Computed values

At the r2SCAN+D3(BJ) level, HgCl [I4/mmm] shows an atomic volume of 27.2 Å3/atom. Measurements on it find a volume of 27.35 Å³/atom (diffraction).
At the MACE-MPA-0 (machine-learned potential) level, trigonal Cd5 Mg3 [P3m1, No. 156] (uniaxially strained by +1.5% along [1-100]) shows a strain energy of 0.343 meV per atom and a uniaxial stress (tension positive) of 0.329 GPa.
According to r²SCAN, hexagonal Ge1 Hf1 Rh1 [P-62m, No. 189] (-1% (0001) biaxial strain) has a length of lattice vector a of 6.504 angstrom, a unit-cell parameter c of 3.959 angstrom, a crystallographic density D_x of 12.16 g/cm³, an average nearest-neighbor distance of 2.592 angstrom, a shortest center-to-vertex distance in the Hf coordination polyhedron of 2.768 angstrom and a longest Hf bond length in the first coordination shell of 3.351 angstrom. In the lab, unstrained Ge1 Hf1 Rh1 (P-62m) shows a = 6.591, c = 3.882 Å (X-ray powder diffraction).
According to HSE06, rhombohedral Co1 Ni2 O6 W1 [R3, No. 146] has a net magnetization of 0.30 μB per atom.